[DFT (PBEsol)] ordered MgS0.2Se0.8 [Immm], at p = 4 GPa: V/N = 19 Å^3/atom
[r2SCAN meta-GGA] ordered Rb0.5K0.5O [C2/c]: V/N = 20 Å^3/atom
[TM] Ti2MoRu [P4/mmm]: V/N = 15 Å^3/atom
[HSE06 hybrid DFT] Ti2CuGe [P4/mmm], +1% biaxial strain in the (001) plane: V/N = 15 Å^3/atom
[r2SCAN+D3(BJ)-ATM] Al2WO6 [P-31m], -2.4% biaxial strain in the (0001) plane: V/N = 9 Å^3/atom
[DFT-LDA] In3Ga3SeS2Te3 [P1] (remark: doubtful: it relaxed to a cell whose proportions differ from the given one's by over 8%): V/N = 26 Å^3/atom
[r2SCAN+SOC] Ta2NbWGe2Si6 [I4mm]: V/N = 15 Å^3/atom
[MACE-MPA-0 (machine-learned potential)] V2Co [I4/mcm]: V/N = 12 Å^3/atom
[HSE06 hybrid DFT] Ga3AsS2 [Immm]: V/N = 18 Å^3/atom
[PET-OMAD-S (machine-learned potential)] MgZnTe2 [P-4m2], 4 + 4 superlattice: V/N = 31 Å^3/atom
[TM] BaSrSb2O4Cl2 [Amm2]: V/N = 20 Å^3/atom
[PET-MAD-S 1.6 (machine-learned potential)] KMgBi [P4/nmm], at p = 4 GPa: V/N = 29 Å^3/atom
[DFT (PBEsol)] BaLaNiO4 [I4mm]: V/N = 13 Å^3/atom
[r2SCAN meta-GGA] BaLuO6I [P312], +3% equibiaxial strain in (0001): V/N = 17 Å^3/atom
[AM05] NbIr3 [Pm-3m], +0.75% equibiaxial strain in (001): V/N = 15 Å^3/atom; vs experiment: unstrained NbIr3 (Pm-3m): volume = 14.72 Å³/atom (diffraction)
[HSE06 hybrid DFT] PbBi2ZrO6 [R3]: V/N = 16 Å^3/atom
[r2SCAN+D3(BJ)] TiPt2S3Se3 [P3m1]: V/N = 21 Å^3/atom
[r2SCAN+D3(BJ)] monoclinic SiAs [C2/m], at p = 6 GPa: V/N = 20 Å^3/atom
[DFT (PBEsol)] Ga4P2AsSb [P3m1], -1% uniaxial strain parallel to [1-100]: V/N = 23 Å^3/atom
[WC] CsK2Cu3As2 [R-3m], at p = 4 GPa: V/N = 22 Å^3/atom
[DFT-LDA] Nb2CrMn [Fm-3m], -2% uniaxial strain parallel to [001]: V/N = 14 Å^3/atom
[HSE06 hybrid DFT] In4NP2Sb [P-4m2]: V/N = 25 Å^3/atom
[SCAN] NaZnP [P-6m2]: V/N = 20 Å^3/atom
[r2SCAN meta-GGA] CsSbBr6 [R-3]: V/N = 36 Å^3/atom
[rVV10] Bi2Se2IBr [Pm]: V/N = 34 Å^3/atom
[DFT-LDA] Nb3Ru [P4/mmm]: V/N = 16 Å^3/atom
[BEEF-vdW] Ba4Pt2ZnCuSb4 [Imm2]: V/N = 31 Å^3/atom
[PET-OMat-S (machine-learned potential)] Si3As4 [P6_3/m]: V/N = 26 Å^3/atom
[DFT (PBEsol)] YRu2P2 [I4/mmm]: V/N = 15 Å^3/atom
[HSE06 hybrid DFT] Na2MnSnI6 [R3]: V/N = 38 Å^3/atom
[PET-OMAD-S (machine-learned potential)] Hf2ScN [P63/mmc], -2.4% uniaxial strain along [11-20]: V/N = 17 Å^3/atom
[DFT-LDA] ScRhS [F-43m]: V/N = 16 Å^3/atom